First-principles data

PBE+U run on Na3GdAu2In6 in P63/mmc, No. 194 finished: lattice parameter a = 9.765 Å, c = 7.608 Å
PBE run on HfTa2C3 in C2/m, No. 12, -1.5% uniaxial strain along [010] finished: lattice parameter a = 5.557 Å, b-axis length = 9.455 Å, c = 5.567 Å, calculated density = 13.86 g/cm³, average nearest-neighbor distance = 2.241 Å, min. Hf–1NN distance = 2.273 Å
r2SCAN run on rhombohedral graphite (C), started as R-3m (form 2) finished: calculated energy gap = 0.0 eV; vs experiment: C (phase not stated): band gap 5.2 eV
PBEsol run on Sr2CaGa3Si3H3 in R3, No. 146 finished: C33 = 66.73 GPa, C44 = 43.16 GPa, Voigt-Reuss-Hill Poisson ratio ν_VRH = 0.186, polycrystalline longitudinal elastic wave velocity v_l = 5.377 km/s, polycrystalline transverse sound velocity = 3.341 km/s, Debye temperature Θ_D from the average sound velocity = 422.0 K
vdW-DF-cx run on NiCu2Al in R-3m, +1.5% uniaxial strain along [0001] finished: DOS near E_F (about ±0.2 eV) = 0.610 states/eV per atom, ⟨v_F⟩ = 4.437 10⁵ m/s, elastic strain energy = 1.951 meV per atom, σ (uniaxial, tension positive) = 3.454 GPa
LAK run on Co3S4 in Fd-3m, No. 227 finished: DOS near E_F (about ±0.4 eV) = 0.630 states/eV per atom
PBE run on wurtzite AlSb finished: effective mass of electrons = 0.15 mₑ; vs experiment: AlSb (zincblende, F-43m): electron mass 0.39 m_e
LDA run on HfZrNi2Si4 in Pm, -3% biaxial strain in the (001) plane finished: DOS near E_F (about ±0.2 eV) = 0.252 states/eV per atom, average in-plane stress (σ_xx + σ_yy)/2 (tensile > 0) = -8.968 GPa
r2SCAN run on Sb6SSe4Te4, sheet (remark: doubtful) finished: ionisation energy = 5.4 eV
MACE-MPA-0 (machine-learned potential) run on theta-Al2Cu in I4/mcm, No. 140 finished: V/N = 15 Å^3/atom; vs experiment: volume 14.96 Å³/atom (diffraction)
RPBE run on LuCu4Al8 in I4/mmm, No. 139 (remark: doubtful: it includes the strain energy of another functional's geometry) finished: formation energy per atom = -0.3 eV per atom
PBEsol run on cuprite Cu2O finished: V/N = 13 Å^3/atom; vs experiment: volume 12.97 Å³/atom (diffraction)
PET-OMAD-S (machine-learned potential) run on Cu2HfGeO6 in R3, at 4 GPa finished: V/N = 10 Å^3/atom
PBEsol run on ZnSiO3 in Imm2, No. 44 finished: V/N = 9 Å^3/atom; vs experiment: ZnSiO3 (C2/c): volume 11.05 Å³/atom (diffraction)
PBE run on AuAg5Cl6 in R3, No. 146 finished: V/N = 27 Å^3/atom
PET-OMat-S+D3(BJ) (machine-learned potential) run on SnSeS in P1, No. 1, +1% biaxial strain in the (001) plane finished: elastic strain energy = 1.660 meV per atom, average in-plane stress (σ_xx + σ_yy)/2 (tensile > 0) = 0.979 GPa
PBEsol run on Zn2AsI in P-6m2, at 0.5 GPa finished: lattice parameter a = 3.871 Å, c = 6.639 Å, calculated density = 6.411 g/cm³, average nearest-neighbor distance = 2.686 Å
r2SCAN0 run on AlN in Fm-3m finished: calculated energy gap = 7.3 eV; vs experiment: AlN (hexagonal, P63mc): band gap 6.28 eV (0 K)
r2SCAN+rVV10 run on 2H-CuInO2 in P63/mmc, No. 194 (remark: doubtful: it includes the strain energy of another functional's geometry) finished: energy per atom referenced to the P4mm structure = -466.7 meV per atom
PBE run on Co22InC6 in F-43m, No. 216 finished: V/N = 10 Å^3/atom
PBE0@PBE run on SnMoS4 in P-6m2 finished: calculated energy gap = 1.2 eV
PBEsol run on SnSi4 in R3m, No. 160 (remark: without LO-TO splitting) finished: maximum zone-center phonon frequency (no LO-TO splitting) = 478 1/cm
PBEsol run on NbVW2 in C2/m, No. 12 finished: V/N = 16 Å^3/atom
r2SCAN run on HfZrWC in P-6m2, No. 187, -2% uniaxial strain along [0001] finished: DOS near E_F (about ±0.2 eV) = 0.787 states/eV per atom, elastic strain energy = 5.315 meV per atom, σ (uniaxial, tension positive) = -5.176 GPa